Calculated properties

DFT (PBE) run on NiY2SnS6 in P-6m2, #187 finished: electronic density of states near the Fermi level (within about 0.2 eV) = 0.318 states/eV per atom
DFT (PBEsol) run on rock-salt HfC, at 3 GPa finished: electronic density of states near the Fermi level (within about 0.2 eV) = 0.143 states/eV per atom, G_H = 195.4 GPa, Hill-averaged Young's modulus = 471.5 GPa, c11 = 581.4 GPa, c12 = 110.6 GPa, c44 = 172.5 GPa; vs observed: HfC (B1 NaCl, Fm-3m) at ambient pressure: C11 = 500 GPa (298 K), C12 = 114 GPa (298 K), C44 = 180 GPa (298 K); HfC (Fm-3m) at ambient pressure: Young's modulus = 424.4 GPa (ceramic, 298 K, sample density 11.94 g/cm3); HfC (rock salt, Fm-3m) at ambient pressure: shear modulus = 179 GPa
WC run on Li2LaCd in Fm-3m, #225 finished: electronic density of states near the Fermi level (within about 0.2 eV) = 1.160 states/eV per atom, average v_F = 2.618 10⁵ m/s
DFT (PBEsol) run on Ta2W3 in Fmmm, #69 finished: electronic density of states near the Fermi level (within about 0.2 eV) = 0.558 states/eV per atom
DFT-LDA run on FeCoPtNi in Pmmm, #47, +4.5% shear strain between [010] and [100] finished: electronic density of states near the Fermi level (within about 0.2 eV) = 0.786 states/eV per atom, average v_F = 3.396 10⁵ m/s, spin polarization around the Fermi energy = -29.14 %, highest spin moment of any atom = 2.699 μB, elastic strain energy = 13.57 meV per atom, τ = 8.208 GPa
DFT (PBE) run on D022-TiGa3 in I4/mmm, #139 finished: electronic density of states near the Fermi level (within about 0.2 eV) = 0.375 states/eV per atom, average v_F = 5.392 10⁵ m/s
revTPSS run on hcp Al finished: electronic density of states near the Fermi level (within about 0.2 eV) = 0.415 states/eV per atom, average v_F = 14.63 10⁵ m/s
DFT-LDA run on ZrTi2Si2Ge in Cmmm, #65, at 5 GPa finished: electronic density of states near the Fermi level (within about 0.2 eV) = 0.546 states/eV per atom
DFT-LDA run on InCuNiSn in Pmn2_1, #31 finished: electronic density of states near the Fermi level (within about 0.2 eV) = 0.336 states/eV per atom
r2SCAN meta-GGA run on Mn2Sb in P4/nmm, spins ferromagnetic finished: electronic density of states near the Fermi level (within about 0.2 eV) = 0.718 states/eV per atom, spin polarization around the Fermi energy = -15.59 %, highest spin moment of any atom = 3.597 μB; vs observed: Mn2Sb (P4/nmm): ordered moment = 3.87 μB (single crystal, for Mn, single-crystal neutron diffraction extrapolated to 0 K)
LDA (VWN) run on beta-LiAl, +2% biaxial strain in the (111) plane, other dimensions held finished: electronic density of states near the Fermi level (within about 0.2 eV) = 0.182 states/eV per atom, average v_F = 5.615 10⁵ m/s
DFT (PBEsol) run on CoNiCu in P3m1, #156, -3% uniaxial strain along [1-100], other dimensions held finished: electronic density of states near the Fermi level (within about 0.2 eV) = 1.073 states/eV per atom, average v_F = 3.040 10⁵ m/s, spin polarization around the Fermi energy = -67.25 %, highest spin moment of any atom = 1.594 μB